HSE06 hybrid DFT run on 10H-silicon carbide [P3m1, No. 156], +0.5% (10-10) biaxial strain finished: theoretical smallest direct gap = 4.107 eV [experimental value: unstrained SiC (cubic, F-43m): smallest direct gap = 6.0 eV (300 K)]
GGA-PBEsol run on La3 O2 S1 [P-3m1, No. 164] finished: elastic constant C33 = 176.8 GPa, elastic constant C44 = 79.57 GPa, Drude plasma energy (mean over directions) = 4.365 eV, Drude plasma energy (in the basal plane) = 4.061 eV, Drude plasma energy (along c) = 4.917 eV, resistivity times mean free path, ρλ (mean over directions) = 16.29 10⁻¹⁶ Ω m²
HSE06 hybrid DFT run on Al6 As5 P1 [P-4m2, No. 115], under an applied pressure of 1 GPa finished: theoretical band gap = 2.02 eV
DFT-LDA run on La2 Li1 O6 Ru1 [C2/m, No. 12] (remark: not the ground state; doubtful: it includes the strain energy of another functional's geometry) finished: formation energy = -2.80 eV/atom
GGA-PBEsol run on CaTa₂O₆ (calcium metatantalate) [C2/m, No. 12] finished: volume = 13.7 Å³/atom [experimental value: CaTa2O6 (Pnma): volume = 12.41 Å³/atom (diffraction)]
PBEsol+DMFT run on kotulskite (PdTe) [P63/mmc], -1.2% biaxial strain in the (10-10) plane finished: largest lasting moment of a d shell in the paramagnet = 0.029 μB, largest instantaneous moment of a d shell = 0.743 μB, mass enhancement of the quasiparticles = 1.029
r2SCAN meta-GGA run on 10H-zinc sulfide, -0.75% (11-20) biaxial strain finished: lattice constant c = 30.90 Å, density = 4.170 g/cm³, mean distance to the nearest neighbour = 2.324 Å, shortest distance from S to its first shell of neighbours = 2.323 Å, longest distance from S to its first shell of neighbours = 2.331 Å, strain normal to the (11-20) plane = 0.633 % [experimental value: unstrained ZnS (10-layer polytype, P63mc): a = 3.824, c = 31.2 Å (diffraction); unstrained ZnS (phase not stated): density = 4.06 g/cm³ (298 K)]
r²SCAN+rVV10 run on C3 Nb1 Ti1 W1 [P3m1, No. 156] finished: density of states within about 0.2 eV of the Fermi level = 0.357 states/eV per atom
r²SCAN+D3(BJ) run on Nb1 Rh1 [P2/m, No. 10], under an applied pressure of 12 GPa finished: volume = 14.8 Å³/atom [experimental value: Nb1 Rh1 (P4/mmm) at ambient pressure: volume = 15.38 Å³/atom (diffraction)]
TM run on WC-type niobium nitride finished: volume = 10.8 Å³/atom [experimental value: volume = 10.44 Å³/atom (diffraction)]
MS-B86bl run on Cr1 N1 Y2 [R-3m, No. 166], +3% (0001) biaxial strain finished: volume = 21.7 Å³/atom
optPBE-vdW run on Ag2Au2Al [C2/m] (remark: doubtful: it relaxed to a cell whose proportions differ from the given one's by over 8%) finished: density of states within about 0.4 eV of the Fermi level = 0.275 states/eV per atom, energy of mixing from Au4Al and Ag4Al in the I4/m structure = -42.56 meV/atom
r2SCAN meta-GGA run on Pb1 S3 Sn1 Zn1 [P3m1, No. 156] finished: density of states within about 0.2 eV of the Fermi level = 0.034 states/eV per atom
GGA-PBEsol run on LuSeH [P-6m2] finished: volume = 14.9 Å³/atom
rVV10 run on ordered MgSn₀.₅Si₀.₅P₂ [I-4, No. 82] finished: elastic Debye temperature = 382.2 K
r²SCAN+D3(BJ)-ATM run on N6 Zn1 [C2, No. 5], -1.6% (001) biaxial strain finished: mean electronic relative permittivity = 2.976, long-wavelength refractive index (mean over directions) = 1.725